Computed values

With r²SCAN, we obtain for NiSn (P63/mmc) a unit-cell edge length a of 3.946 Å, a unit-cell edge length c of 5.043 Å, a D_calc of 8.666 g/cm3, a mean nearest-neighbor separation of 2.562 Å and a shortest interatomic distance of 2.521 Å. When NiSn (P63/mmc) is measured, a = 4.05, c = 5.12 Å (NiAs type).
With r²SCAN, we obtain for substitutional Mn on the Fe site (Mn_Fe) in FePd5Au2 (I4/mmm) (substituted fraction x = 1/4) a unit-cell edge length a of 5.657 Å, a unit-cell edge length c of 7.685 Å, an average distance from the impurity site to the 12 nearest atoms of 2.816 Å and a volume change per atom of 0.366 %.
Calculations on CaCoAsO4F (C2/c) with r²SCAN yield a unit-cell edge length a of 6.713 Å, a b of 9.031 Å and a unit-cell edge length c of 7.141 Å.
With r²SCAN, we obtain for substitutional Tl on the Sn site (Tl_Sn) in Sn6SiO8 (I-4m2) (substituted fraction x = 1/12) a unit-cell edge length a of 7.392 Å, a unit-cell edge length c of 10.05 Å, an average distance from the impurity site to the 2 nearest atoms of 2.375 Å and a volume change per atom of -1.174 %.
With HSE, we obtain for Rb4HfTe4 (I-42m) a unit-cell edge length a of 7.540 Å, a unit-cell edge length c of 14.79 Å, a D_calc of 4.071 g/cm3, a mean nearest-neighbor separation of 3.162 Å and a shortest interatomic distance of 2.723 Å.
With r²SCAN, we obtain for TaFe2Al (P4/mmm) a unit-cell edge length a of 4.118 Å and a unit-cell edge length c of 2.990 Å.
With r²SCAN, we obtain for ordered AlP0.4Sb0.6 (I-4m2) a unit-cell edge length a of 4.167 Å and a unit-cell edge length c of 29.47 Å.
With r²SCAN, we obtain for Zn3GaO4 (I-42m) a unit-cell edge length a of 4.598 Å and a unit-cell edge length c of 9.178 Å.
With r²SCAN, we obtain for Te substituting for S (next to 2 Ag and 2 As) in Ag2AsS3 (Cm) (1 in 15) a unit-cell edge length a of 7.022 Å, a b of 11.56 Å, a unit-cell edge length c of 4.439 Å and a volume change per atom of 2.489 %.
With r²SCAN+D3(BJ), we obtain for KOsOBr4 (C2/m) a unit-cell edge length a of 13.23 Å, a b of 3.693 Å, a unit-cell edge length c of 7.702 Å, a D_calc of 5.241 g/cm3, a mean nearest-neighbor separation of 2.426 Å and a conventional-cell β of 107.9 degrees.
With r²SCAN, we obtain for substitutional F on the O site (F_O) in LiLa2FeO6 (R-3) (substituted fraction x = 1/24) (remark: not the ground state) a unit-cell edge length a of 5.459 Å, a unit-cell edge length c of 13.10 Å, an average distance from the impurity site to the 2 nearest atoms of 1.995 Å and a volume change per atom of 0.205 %.
With r²SCAN, we obtain for substitutional F on the O site (F_O) (site 2 of 4) in Ti3SnO8 (P2) (substituted fraction x = 1/32) a unit-cell edge length a of 4.601 Å, a b of 5.591 Å, a unit-cell edge length c of 5.000 Å, an average distance from the impurity site to the 3 nearest atoms of 2.153 Å and a volume change per atom of 0.657 %.
Calculations on Ag9AuSn4 (P1) (intermediate pair) with r²SCAN yield a unit-cell edge length a of 7.272 Å, a b of 9.279 Å, a unit-cell edge length c of 9.313 Å and a shortest Au···Au pair distance d_min of 4.208 Å.
With GGA-PBEsol, we obtain for Mn3AlB4 (Pmmm) a unit-cell edge length a of 2.797 Å, a b of 2.915 Å and a unit-cell edge length c of 8.100 Å.
Calculations on a rubidium atom occupying a potassium lattice site in RuLaK2O6 (Fm-3m, no. 225) (sublattice concentration 1/6) with r²SCAN yield a unit-cell edge length a of 8.499 Å, an average distance from the impurity site to the 12 nearest atoms of 3.027 Å and a volume change per atom of 0.398 %.
With r²SCAN, we obtain for substitutional Pt on the Ni site (Pt_Ni) in Ba3Ni2O6 (I4/mmm) (substituted fraction x = 1/8) a unit-cell edge length a of 3.920 Å, a unit-cell edge length c of 21.64 Å, an average distance from the impurity site to the 5 nearest atoms of 2.040 Å and a volume change per atom of 1.262 %.
Calculations on substitutional Cu on the Ag site (Cu_Ag) in K2AuAgO4 (Pm) (substituted fraction x = 1/4) with HSE yield a unit-cell edge length a of 5.866 Å, a b of 4.393 Å, a unit-cell edge length c of 12.00 Å, an average distance from the impurity site to the 4 nearest atoms of 1.826 Å and a volume change per atom of -0.901 %.
With r²SCAN, we obtain for Zr2Nb3Fe (R-3m) a unit-cell edge length a of 5.602 Å, a unit-cell edge length c of 12.29 Å, a D_calc of 7.714 g/cm3, a mean nearest-neighbor separation of 2.747 Å and a mean Nb–neighbor distance (12 nearest neighbors) of 2.938 Å.
With r²SCAN, we obtain for substitutional P on the Se site (P_Se) in parkerite-type Rh3Bi2Se2 (25% P doping) a unit-cell edge length a of 11.45 Å, a b of 8.374 Å, a unit-cell edge length c of 8.286 Å, an average distance from the impurity site to the 3 nearest atoms of 2.282 Å and a volume change per atom of -2.193 %.
With r²SCAN, we obtain for substitutional Ga on the Ge site (Ga_Ge) in wurtz-stannite Li2CdGeO4 (substituted fraction x = 1/4) a unit-cell edge length a of 6.719 Å, a b of 5.447 Å, a unit-cell edge length c of 5.097 Å, an average distance from the impurity site to the 4 nearest atoms of 1.849 Å and a volume change per atom of 0.176 %.
Calculations on substitutional Al on the Hg site (Al_Hg) in tiemannite (mercuric selenide) (substituted fraction x = 1/16) with r²SCAN yield a unit-cell edge length a of 6.172 Å, an average distance from the impurity site to the 4 nearest atoms of 2.435 Å and a volume change per atom of -0.575 %.
With r²SCAN, we obtain for substitutional As on the Si site (As_Si) (site 2 of 2) in LaThPt4Si4 (C2/m) (substituted fraction x = 1/12) a unit-cell edge length a of 6.232 Å, a b of 9.774 Å, a unit-cell edge length c of 6.120 Å, an average distance from the impurity site to the 5 nearest atoms of 2.871 Å and a volume change per atom of 2.758 %.
Calculations on Tb2PtAl6Si4 (R-3m) with GGA-PBEsol yield a unit-cell edge length a of 4.129 Å and a unit-cell edge length c of 50.38 Å. In experiments on Tb2PtAl6Si4 (R-3m), a = 4.155, c = 50.993 Å (293 K, diffraction).
Calculations on Pd3Au4Bi (I4/mmm) with r²SCAN yield a unit-cell edge length a of 4.104 Å and a unit-cell edge length c of 16.84 Å.